According to HSE06+D3(BJ), Hg<sub>2</sub>Ga<sub>2</sub>S<sub>3</sub>Te (P3m1, no. 156) (at p = 1 GPa) has a calculated band gap of 0.00 eV.

According to HSE06 hybrid DFT, NaCaCO<sub>3</sub>F (P-6m2, no. 187) has a formation energy of -2.47 eV/atom.

At the r2SCAN meta-GGA level, WRh<sub>2</sub>Al (I4/mmm, no. 139) shows a resistivity times mean free path, ρλ (in the basal plane) of 8.155 10⁻¹⁶ Ω m² and a resistivity times mean free path, ρλ (along c) of 10.92 10⁻¹⁶ Ω m².

According to PET-MAD-S 1.6 (machine-learned potential), Zn<sub>2</sub>SnSe<sub>4</sub> (P-42m, no. 111) has an elastic constant C44 of 35.86 GPa, a Poisson's ratio (Hill average) of 0.255, a longitudinal speed of sound in a polycrystal of 3.778 km/s, a transverse speed of sound in a polycrystal of 2.167 km/s and an elastic Debye temperature of 243.1 K.

According to PET-OMat-S (machine-learned potential), CaYPt<sub>2</sub> (P4/mmm, no. 123) has a lowest optical phonon at the zone centre (negative if imaginary) of 67.58 cm⁻¹.

At the r2SCAN meta-GGA level, Y<sub>2</sub>In<sub>3</sub>Ga<sub>3</sub>P<sub>8</sub> (P3m1, no. 156) (remark: without LO-TO splitting) shows a highest zone-center phonon of 387 cm-1.

According to r2SCAN meta-GGA, Hf<sub>2</sub>InC (R3m, no. 160) has a volume of 17.6 Å³/atom.

When unstrained VB (Cmcm) is measured, the volume is 9.16 Å³/atom (295 K, diffraction). At the DFT (PBEsol) level, CrB-type VB (-1.2% (100) biaxial strain) shows a volume of 8.7 Å³/atom.

At the r2SCAN+D3(BJ) level, ScSI (R-3m, no. 166) shows a density of 4.119 g/cm³, a mean distance to the nearest neighbour of 2.726 Å, a lattice constant a of 4.199 Å, a lattice constant c of 32.31 Å and a mean distance from the Sc site to its 4 nearest neighbours of 2.572 Å.

According to WC, ScZrCoZn (P4mm, no. 99) (applied [001]–[100] shear of +3%) has a density of states within about 0.2 eV of the Fermi level of 0.781 states/eV per atom, a mean Fermi velocity of 2.571 10⁵ m/s, a spin polarisation near the Fermi level of 0.08 % and a largest spin moment on one atom of 0.808 μB.

At the DFT (PBEsol) level, rhombohedral RuNaF6 (R-3, rhombohedral) (-1% biaxial strain in the (0001) plane) (remark: doubtful: it relaxed to a cell whose proportions differ from the given one's by over 8%) shows a largest spin moment on one atom of 1.723 μB, an energy relative to the unstrained cell of 0.064 meV/atom and a mean in-plane stress, positive in tension of -0.054 GPa.

According to DFT (PBEsol), trigonal WInAlO6 (P312, trigonal) has a longitudinal speed of sound in a polycrystal of 7.347 km/s, a transverse speed of sound in a polycrystal of 4.152 km/s and an elastic Debye temperature of 627.5 K.

According to PET-OMAD-S (machine-learned potential), Sc2AlN3 (C2/m) has a volume of 10.3 Å³/atom.

According to r2SCAN meta-GGA, CaTiO<sub>3</sub> (R3c, no. 161) (remark: without LO-TO splitting) has a highest zone-center phonon of 831 cm-1.

According to DFT (PBEsol), RbKCaO<sub>2</sub> (I4mm, no. 107) has a calculated band gap of 0.00 eV.

At the r2SCAN+SOC level, Sc<sub>3</sub>SbBi<sub>2</sub> (P-3m1, no. 164) (in the Y<sub>3</sub>SbBi<sub>2</sub> lattice) shows a density of states within about 0.2 eV of the Fermi level of 0.192 states/eV per atom.